DFT results

Boltzmann equation in r2SCAN+U predicts that orthorhombic nickel gallium oxide (Imma, #74) (remark: without scattering by spins) has a lattice thermal conductivity anisotropy κ$_{max}$/κ$_{min}$ at 300 K (r2SCAN+U, BTE) of 1.04, a r2SCAN+U BTE phonon thermal conductivity κ$_{ph}$ in the direction of poorest heat conduction at 300 K of 35.41 W/m-K, an orientation-averaged phonon thermal conductivity at T = 300 K from r²SCAN+U Boltzmann transport calculations of 35.96 W/m-K and a mean phonon thermal conductivity κ$_{ph}$ at 300 K and 50 nm grain size calculated using r2SCAN with a Hubbard U correction of 10.0 W/m-K. As measured, NiGa2O4 (alloy, Fd-3m) has a thermal conductivity of 9 W/(m K) (film, 50 nm, 295 K, time-domain thermoreflectance).

Boltzmann equation in r2SCAN+U gives cubic CaCu$_{3}$O$_{4}$ (Pm$\bar{3}$n, #223) (remark: without scattering by spins) a lattice thermal conductivity anisotropy κ$_{max}$/κ$_{min}$ at 300 K (r2SCAN+U, BTE) of 1.00, a r2SCAN+U BTE phonon thermal conductivity κ$_{ph}$ in the direction of poorest heat conduction at 300 K of 17.40 W/m-K and an orientation-averaged phonon thermal conductivity at T = 300 K from r²SCAN+U Boltzmann transport calculations of 17.40 W/m-K.

Boltzmann equation in r2SCAN+U predicts that orthorhombic gallium iron oxide (remark: without scattering by spins) has a lattice thermal conductivity anisotropy κ$_{max}$/κ$_{min}$ at 300 K (r2SCAN+U, BTE) of 1.32, a r2SCAN+U BTE phonon thermal conductivity κ$_{ph}$ in the direction of poorest heat conduction at 300 K of 4.70 W/m-K and a mean phonon thermal conductivity κ$_{ph}$ at 300 K calculated using r2SCAN with a Hubbard U correction of 5.24 W/m-K.

Boltzmann equation in r2SCAN+U gives triclinic nickel(II) metavanadate (P$\bar{1}$, #2) (remark: without scattering by spins) a lattice thermal conductivity anisotropy κ$_{max}$/κ$_{min}$ at 300 K (r2SCAN+U, BTE) of 1.46, a r2SCAN+U BTE phonon thermal conductivity κ$_{ph}$ in the direction of poorest heat conduction at 300 K of 4.65 W/m-K, an orientation-averaged phonon thermal conductivity at T = 300 K from r²SCAN+U Boltzmann transport calculations of 5.78 W/m-K and a mean phonon thermal conductivity κ$_{ph}$ at 300 K and 50 nm grain size calculated using r2SCAN with a Hubbard U correction of 3.6 W/m-K.

Boltzmann equation in r2SCAN+U predicts that rhombohedral BaMn$_{2}$(PO$_{4}$)$_{2}$ (R$\bar{3}$, #148) (remark: without scattering by spins) has a lattice thermal conductivity anisotropy κ$_{max}$/κ$_{min}$ at 300 K (r2SCAN+U, BTE) of 1.85, a r2SCAN+U BTE phonon thermal conductivity κ$_{ph}$ in the direction of poorest heat conduction at 300 K of 1.45 W/m-K and a mean phonon thermal conductivity κ$_{ph}$ at 300 K calculated using r2SCAN with a Hubbard U correction of 2.27 W/m-K.

Boltzmann equation in r2SCAN+U gives triclinic copper(II) orthophosphate (P$\bar{1}$, #2) (remark: without scattering by spins) a lattice thermal conductivity anisotropy κ$_{max}$/κ$_{min}$ at 300 K (r2SCAN+U, BTE) of 2.37, a r2SCAN+U BTE phonon thermal conductivity κ$_{ph}$ in the direction of poorest heat conduction at 300 K of 2.94 W/m-K, an orientation-averaged phonon thermal conductivity at T = 300 K from r²SCAN+U Boltzmann transport calculations of 5.16 W/m-K and a mean phonon thermal conductivity κ$_{ph}$ at 300 K and 50 nm grain size calculated using r2SCAN with a Hubbard U correction of 3.2 W/m-K.

Boltzmann equation in r2SCAN+U gives monoclinic GaMoO$_{3}$ (C2/c, #15) (remark: without scattering by spins) a lattice thermal conductivity anisotropy κ$_{max}$/κ$_{min}$ at 300 K (r2SCAN+U, BTE) of 1.48, a r2SCAN+U BTE phonon thermal conductivity κ$_{ph}$ in the direction of poorest heat conduction at 300 K of 11.83 W/m-K and an orientation-averaged phonon thermal conductivity at T = 300 K from r²SCAN+U Boltzmann transport calculations of 14.49 W/m-K.

Boltzmann equation in r2SCAN+U predicts that tetragonal CdNi$_{2}$O$_{4}$ (I4$_{1}$/amd, #141) (remark: without scattering by spins) has a lattice thermal conductivity anisotropy κ$_{max}$/κ$_{min}$ at 300 K (r2SCAN+U, BTE) of 1.38, a r2SCAN+U BTE phonon thermal conductivity κ$_{ph}$ in the direction of poorest heat conduction at 300 K of 6.96 W/m-K and an orientation-averaged phonon thermal conductivity at T = 300 K from r²SCAN+U Boltzmann transport calculations of 8.73 W/m-K.

Boltzmann equation in r2SCAN+U gives pyrophanite (manganese metatitanate) (remark: without scattering by spins) a lattice thermal conductivity anisotropy κ$_{max}$/κ$_{min}$ at 300 K (r2SCAN+U, BTE) of 1.17, a r2SCAN+U BTE phonon thermal conductivity κ$_{ph}$ in the direction of poorest heat conduction at 300 K of 7.48 W/m-K and a mean phonon thermal conductivity κ$_{ph}$ at 300 K calculated using r2SCAN with a Hubbard U correction of 8.30 W/m-K.

Boltzmann equation in r2SCAN+U gives monoclinic VSiO$_{3}$ (C2/c, #15) (remark: without scattering by spins) a lattice thermal conductivity anisotropy κ$_{max}$/κ$_{min}$ at 300 K (r2SCAN+U, BTE) of 1.55, a r2SCAN+U BTE phonon thermal conductivity κ$_{ph}$ in the direction of poorest heat conduction at 300 K of 16.81 W/m-K and a mean phonon thermal conductivity κ$_{ph}$ at 300 K calculated using r2SCAN with a Hubbard U correction of 20.0 W/m-K.

Boltzmann equation in r2SCAN+U predicts that double perovskite Ba2MnMoO6 (Fm-3m) (remark: without scattering by spins) has a lattice thermal conductivity anisotropy κ$_{max}$/κ$_{min}$ at 300 K (r2SCAN+U, BTE) of 1.00, a r2SCAN+U BTE phonon thermal conductivity κ$_{ph}$ in the direction of poorest heat conduction at 300 K of 3.64 W/m-K, an orientation-averaged phonon thermal conductivity at T = 300 K from r²SCAN+U Boltzmann transport calculations of 3.64 W/m-K and a mean phonon thermal conductivity κ$_{ph}$ at 300 K and 20 nm grain size calculated using r2SCAN with a Hubbard U correction of 2.25 W/m-K.

Boltzmann equation in r2SCAN+U gives monoclinic bismuth nickel manganese oxide (C2/c, #15) (remark: without scattering by spins) a lattice thermal conductivity anisotropy κ$_{max}$/κ$_{min}$ at 300 K (r2SCAN+U, BTE) of 1.07, a r2SCAN+U BTE phonon thermal conductivity κ$_{ph}$ in the direction of poorest heat conduction at 300 K of 2.41 W/m-K and a mean phonon thermal conductivity κ$_{ph}$ at 300 K calculated using r2SCAN with a Hubbard U correction of 2.49 W/m-K.

Boltzmann equation in r2SCAN+U gives orthorhombic LiNi$_{2}$O$_{4}$ (Imma, #74) (remark: without scattering by spins) a lattice thermal conductivity anisotropy κ$_{max}$/κ$_{min}$ at 300 K (r2SCAN+U, BTE) of 1.26, a r2SCAN+U BTE phonon thermal conductivity κ$_{ph}$ in the direction of poorest heat conduction at 300 K of 23.07 W/m-K and an orientation-averaged phonon thermal conductivity at T = 300 K from r²SCAN+U Boltzmann transport calculations of 25.12 W/m-K.

Boltzmann equation in r2SCAN+U gives Ni2GeO4 (Fd-3m) (remark: without scattering by spins) a lattice thermal conductivity anisotropy κ$_{max}$/κ$_{min}$ at 300 K (r2SCAN+U, BTE) of 1.00, a r2SCAN+U BTE phonon thermal conductivity κ$_{ph}$ in the direction of poorest heat conduction at 300 K of 36.94 W/m-K, an orientation-averaged phonon thermal conductivity at T = 300 K from r²SCAN+U Boltzmann transport calculations of 36.94 W/m-K and a mean phonon thermal conductivity κ$_{ph}$ at 300 K and 20 nm grain size calculated using r2SCAN with a Hubbard U correction of 7.82 W/m-K.

Boltzmann equation in r2SCAN+U gives MoSi2O6 (C2/c) (remark: without scattering by spins) a lattice thermal conductivity anisotropy κ$_{max}$/κ$_{min}$ at 300 K (r2SCAN+U, BTE) of 1.85, a r2SCAN+U BTE phonon thermal conductivity κ$_{ph}$ in the direction of poorest heat conduction at 300 K of 3.41 W/m-K, an orientation-averaged phonon thermal conductivity at T = 300 K from r²SCAN+U Boltzmann transport calculations of 4.65 W/m-K and a mean phonon thermal conductivity κ$_{ph}$ at 300 K and 50 nm grain size calculated using r2SCAN with a Hubbard U correction of 3.4 W/m-K.

Boltzmann equation in r2SCAN+U gives cubic BaSrNiWO$_{6}$ (F$\bar{4}$3m, #216) (remark: without scattering by spins) a lattice thermal conductivity anisotropy κ$_{max}$/κ$_{min}$ at 300 K (r2SCAN+U, BTE) of 1.00, a r2SCAN+U BTE phonon thermal conductivity κ$_{ph}$ in the direction of poorest heat conduction at 300 K of 2.22 W/m-K and a mean phonon thermal conductivity κ$_{ph}$ at 300 K calculated using r2SCAN with a Hubbard U correction of 2.22 W/m-K.